DFT results

[PBE] EuVO4 (No. 141): enthalpy of formation = -2.74 eV atom⁻¹
[OFR2] γ-Ge3N4 (Fd-3m): calculated direct band gap = 2.16 eV
[MS2] KH (Fm-3m): lattice parameter a = 5.652 Å; vs expt.: a = 5.7 Å (B1)
[AM05] Ni2P (No. 189): site-resolved spin magnetic moment of Ni = 0.00 μ_B
[LAK] BiTeCl (No. 186): V/N = 35.5 Å³ per atom
[PBE0] RbAuCl4 (No. 15): enthalpy of formation = -1.02 eV atom⁻¹; vs expt.: formation enthalpy -614 kJ/mol (isoperibol solution calorimetry)
[B3LYP] kyawthuite (BiSbO4) (No. 15) (remark: the highest polar mode's): zone-centre transverse optical phonon frequency = 686 cm^-1
[B3LYP] BaGd2ZnO5 (No. 62) (remark: in its own antiferromagnetic order): net magnetic moment μ = 0.00 μB/atom